First-principles data

According to LDA, a Pb atom occupying a Ge lattice site (PbGe) (site 1 of 3) in La2Cu3GaGe4 in P-4m2, no. 115 (1 in 16) (remark: doubtful: it includes the strain energy of another functional's geometry) has a substitution energy E_sub of 0.87 eV. At the PBEsol level, a Nb atom occupying a Zr lattice site (NbZr) (14-fold site) in ZrCoSi2 in Immm, no. 71 (1 in 8) (remark: doubtful: it relaxed to a cell whose proportions differ from the given one's by over 8%) shows a N(E) within ~0.4 eV of E_F of 0.387 states/eV per atom. At the r²SCAN level, a neutral F vacancy (5-fold site) in Rb3NaBe2F8 in P-3m1 (28-atom cell) shows a net magnetic moment of the simulation cell (spin only) of 1 μB and a maximum site-projected spin moment of 0.050 μB. At the r²SCAN+SOC level, a (001) slab of Sr2IrN2 in I4/mmm, no. 139 (12.4 Å film) shows a N(E) within ~0.2 eV of E_F of 0.735 states/eV per atom. According to HSE06, a Zr atom occupying a Ti lattice site (Zr_Ti) in TiV in P4/nmm, no. 129 (1 in 16) has a substitution energy E_sub of 0.21 eV. At the MACE-MPA-0 (machine-learned potential) level, proustite silver orthothioarsenite shows a heat of formation of -0.11 eV/atom. Measurements on Ag3AsS3 (R3c) find a formation enthalpy of -0.1797 eV/atom (powder, 298 K, EMF with solid electrolyte). At the LDA level, a (001) slab of PbF3 in Fm-3m, no. 225 (18.0 Å film) (remark: doubtful: it includes the strain energy of another functional's geometry) shows a specific surface energy of 0.21 J m⁻². At the HSEsol level, Ba3ScNb2O9 in P-3m1, no. 164 shows a N(E) within ~0.4 eV of E_F of 0.188 states/eV per atom. At the r²SCAN level, ThIrAl in P31m shows a N(E) within ~0.4 eV of E_F of 0.584 states/eV per atom. According to PBEsol, a (11-20) slab of La2Rh in R-3m, no. 166 (10.6 Å film) has a work function of 3.02 eV. According to LDA, a Sn atom occupying a Mg lattice site (SnMg) in MgRuIrGe in F-43m, no. 216 (1 in 8) (remark: doubtful: it includes the strain energy of another functional's geometry) has a substitution energy E_sub of 0.41 eV. According to r²SCAN, HfTi3Pt6Ni6 in Fmm2, no. 42 has a calculated density of 14.07 g cm⁻³, an avg. NN distance r_NN of 2.621 Å, a unit-cell edge length a of 7.506 Å, a lattice constant b of 7.656 Å, a unit cell dimension c of 15.16 Å and an average distance between Ti and its 12 nearest neighbours of 2.671 Å.